Simulation summary

1. trigonal ScGaWO<sub>6</sub> (#163): DFT-r2SCAN (remark: without LO-TO splitting) highest zone-center phonon frequency 820 cm⁻¹
2. trigonal HfTi<sub>2</sub>Te<sub>6</sub> (#162), under biaxial strain of -2% in the (0001) plane: rVV10 (remark: without LO-TO splitting) highest zone-center phonon frequency 239 cm⁻¹
3. orthorhombic scandium niobate (ScNbO<sub>4</sub>) (#30): PET-OMAD-S (machine-learned potential) (remark: without LO-TO splitting) highest zone-center phonon frequency 817 cm⁻¹
4. RuCu (I41/amd): DFT-PBEsol (remark: without LO-TO splitting) highest zone-center phonon frequency 256 cm⁻¹
5. tetragonal ordered Ga<sub>0.2</sub>Al<sub>0.8</sub>P (#119): DFT-PBEsol (remark: without LO-TO splitting) highest zone-center phonon frequency 474 cm⁻¹
6. stannite Ag<sub>2</sub>CdSnSe<sub>4</sub>, under biaxial strain of +4.5% in the (110) plane: DFT-r2SCAN (remark: without LO-TO splitting) highest zone-center phonon frequency 218 cm⁻¹
7. Hf2ZrVN4 (Pmm2): PET-MAD-S 1.6 (machine-learned potential) (remark: without LO-TO splitting) highest zone-center phonon frequency 669 cm⁻¹
8. orthorhombic ordered EuFe<sub>2</sub>As<sub>0.5</sub>P<sub>1.5</sub> (#38), at the lattice parameters of Eu<sub>2</sub>Pd<sub>4</sub>AsP<sub>3</sub>: PET-OMat-S (machine-learned potential) (remark: without LO-TO splitting) highest zone-center phonon frequency 314 cm⁻¹
9. tetragonal Ir<sub>2</sub>NiGa (#123): DFT-HSE06 (remark: without LO-TO splitting) highest zone-center phonon frequency 263 cm⁻¹
10. hexagonal aluminum monosulfide (AlS) (#194): sX-LDA (remark: without LO-TO splitting) highest zone-center phonon frequency 515 cm⁻¹
11. hexagonal gadolinium oxide (#164), sheared by +2.25% between the [1-100] and [0001] axes: rigid-ion Morse (force field) (remark: without LO-TO splitting) highest zone-center phonon frequency 500 cm⁻¹ [expt.: unstrained Gd2O3 (Ia-3): highest zone-centre phonon 569 cm⁻¹ (powder, Raman)]
12. cubic Mg<sub>6</sub>Tl<sub>2</sub>N (#225): WC (remark: without LO-TO splitting) highest zone-center phonon frequency 428 cm⁻¹